Computed values

InGaZnO4 (R3m), -1.2% biaxial strain in the (0001) plane; PET-OMat-S (machine-learned potential) (remark: without LO-TO splitting); highest Γ-point phonon frequency 604 cm⁻¹
MoWB8 (C2/m); PET-MAD-S 1.6 (machine-learned potential) (remark: without LO-TO splitting); highest Γ-point phonon frequency 898 cm⁻¹
NiAs-type PtSb, (11-20)-plane biaxial strain: +2%; PET-OMAD-S (machine-learned potential) (remark: without LO-TO splitting); highest Γ-point phonon frequency 160 cm⁻¹
Ni2TlAl (P4/mmm); MACE-MPA-0 (machine-learned potential) (remark: without LO-TO splitting); highest Γ-point phonon frequency 234 cm⁻¹
hexagonal diamond Si (P63/mmc), (0001)-plane biaxial strain: +1.5%; EDIP (force field) (remark: without LO-TO splitting); highest Γ-point phonon frequency 625 cm⁻¹; vs expt.: unstrained Si (4-layer polytype, P63/mmc): highest zone-centre phonon 516 cm⁻¹ (powder, Raman at room temperature)
LaFeSi (P4/nmm), -4.5% [001] uniaxial strain, lateral dimensions fixed; SevenNet-0 (machine-learned potential) (remark: without LO-TO splitting); highest Γ-point phonon frequency 389 cm⁻¹
Sb3Te4 (P63/m); MACE-MPA-0 (machine-learned potential) (remark: without LO-TO splitting); highest Γ-point phonon frequency 147 cm⁻¹
2H-WSe2 (P63/mmc), +2% biaxial strain in the (0001) plane, other dimensions held; rev-vdW-DF2 (remark: without LO-TO splitting); highest Γ-point phonon frequency 294 cm⁻¹; vs expt.: unstrained WSe2 (P63/mmc): highest zone-centre phonon 310 cm⁻¹ (resonant Raman scattering)
ordered GaTe0.5Se0.5 (R3m), at 1 gigapascals; PBE+D3(BJ) (remark: without LO-TO splitting); highest Γ-point phonon frequency 293 cm⁻¹
WMo3S7Te (P3m1); MACE-MPA-0+D3(BJ) (machine-learned potential) (remark: without LO-TO splitting); highest Γ-point phonon frequency 483 cm⁻¹
ordered Mg0.5Zn0.5Cl2 (P-4m2); DFT-LDA (remark: without LO-TO splitting); highest Γ-point phonon frequency 429 cm⁻¹
GeTaCSn (P3m1); DFT (PBE) (remark: without LO-TO splitting); highest Γ-point phonon frequency 648 cm⁻¹